First-principles data

Calculations on BiNaS₂ (space group R3̄m) with r2SCAN (remark: doubtful: it includes the strain energy of another functional's geometry) yield a relative total energy (P4/mmm phase taken as zero) of -94.58 meV atom⁻¹.
With PET-OMat-S (machine-learned potential), we obtain for MgO (space group P4₂/mnm) a volume per atom of 12.8 Å³ per atom. When MgO (Fm-3m) is measured, the volume is 9.34 Å³/atom (diffraction).
With PET-OMat-S (machine-learned potential), we obtain for CuFeSe₂ (space group P3m1) (-0.75% biaxial strain in the (0001) plane) a volume per atom of 21.2 Å³ per atom. In experiments on unstrained CuFeSe2 (P-42c), the volume is 21.12 Å³/atom (diffraction).
With PBE+D3(BJ), we obtain for Al₃B₅P₈ (space group P3m1) a volume per atom of 15.4 Å³ per atom.
Calculations on BiNaO₆Zr₂ (space group R3) (-1% biaxial strain in the (10-10) plane) with r2SCAN yield a strain-induced change in total energy of 1.750 meV atom⁻¹ and an average in-plane stress (tensile positive) of -2.075 GPa.
Calculations on ordered Si₀.₃₇₅Ge₀.₆₂₅ (space group Pm) (+1% biaxial strain in the (010) plane) with PBE yield a volume per atom of 22.9 Å³ per atom.
Calculations on zinc-blende SZn (space group F4̄3m) (at 3 GPa) with PBE0@PBE yield a computed smallest direct gap of 4.096 eV. Experimentally, SZn (β, F-43m) at ambient pressure has a band gap of 3.6 eV (0 K).
Calculations on BiScO3 (space group P3m1) with PBEsol (remark: doubtful: the cell is unstable against strain in DFT) yield a C11 of 164.0 GPa, a C12 of 154.6 GPa, a C13 of 84.33 GPa, a C33 of 130.7 GPa and a C44 of 57.81 GPa.
With r2SCAN, we obtain for CdTe (on the lattice of HgTe) (remark: without LO-TO splitting) a top zone-centre optical mode of 132 cm^-1. When unstrained CdTe (F-43m) is measured, the highest zone-centre phonon is 141 cm⁻¹ (Raman scattering).
Calculations on Al₂O₆SrTi (space group R32) with GLLB-SC (remark: doubtful) yield a m_e* of 2.23 m_0.
Calculations on CoPdPtZn (space group Pmm2) (-1% biaxial strain in the (100) plane) with PBEsol (remark: doubtful: it includes the strain energy of another functional's geometry) yield a strain-induced change in total energy of -5.919 meV atom⁻¹.
Calculations on half-Heusler NiSbZn (+1% uniaxial strain along [111]) with PBEsol yield a DOS within ~0.2 eV of E_F of 0.373 states/eV per atom, a mean Fermi velocity ⟨v_F⟩ of 8.459 10⁵ m/s, a strain-induced change in total energy of 0.542 meV atom⁻¹ and an axial stress under uniaxial loading (tensile positive) of 1.096 GPa.
With MACE-MPA-0 (machine-learned potential), we obtain for ordered SrHf₀.₅Zr₀.₅O₃ (space group Pmm2) a bulk modulus of 142 GPa.
With HSE06@PBE, we obtain for InAlN2 (space group R-3m) a computed electronic band gap of 2.72 eV. Experimentally, Al0.5In0.5N (alloy, wurtzite, P63mc) has an optical gap of 2.56 eV (film, sputtered on sapphire, degenerate n-type 10^20-10^21 cm-3, Burstein-Moss shifted).
Calculations on GaSbSe₂Te (space group R3m) with PBE+D3(BJ) yield a unit cell dimension a of 3.934 Å, a c-axis length of 28.16 Å, a density of 6.296 g cm⁻³ and a mean nearest-neighbour distance of 2.760 Å.
Calculations on 3R-MoSSe (space group R3m) with PBE+D3(BJ) yield a volume per atom of 18.3 Å³ per atom.